Benchmark for matlockite-type SrClF

C33: calculated: PBE 63.97 GPa; PBEsol 77.65 GPa; LDA 91.3 GPa; MS2 75.9 GPa; PET-OMAD-S (machine-learned potential) 73.5 GPa; r²SCAN+rVV10 81.8 GPa; LAK 84.3 GPa; PBE+D3 75.8 GPa; vdW-DF2 71.7 GPa; revTPSS 71.6 GPa; r2SCAN 75.3 GPa; r²SCAN0 76.5 GPa; HSE06 68 GPa; PBE0 69.1 GPa | measured: 76.8 GPa (ultrasonic and Brillouin scattering)
Electronic dielectric constant: calculated: PBE 2.864; r2SCAN 2.76; PBEsol 2.991; HSE06 2.72; r²SCAN shifted to the HSE06 gap 2.78; PBE+D4 2.866; r²SCAN+D3(BJ) 2.779 | measured: 2.645 (along c); 2.71 (in the basal plane)
C66: calculated: r²SCAN+D3 33.5 GPa; HSE06 28.1 GPa; PBE0 28.4 GPa; MS2 30.9 GPa; r2SCAN 31.5 GPa; optB86b-vdW 32.2 GPa; PBE 25.6 GPa; HSE06+D3 33.7 GPa; r²SCANh 31.9 GPa; LAK 32.7 GPa; r²SCAN0 32.6 GPa; vdW-DF-cx 32.4 GPa; PBEsol 30.5 GPa; LDA 36.1 GPa | measured: 31.5 GPa (ultrasonic and Brillouin scattering)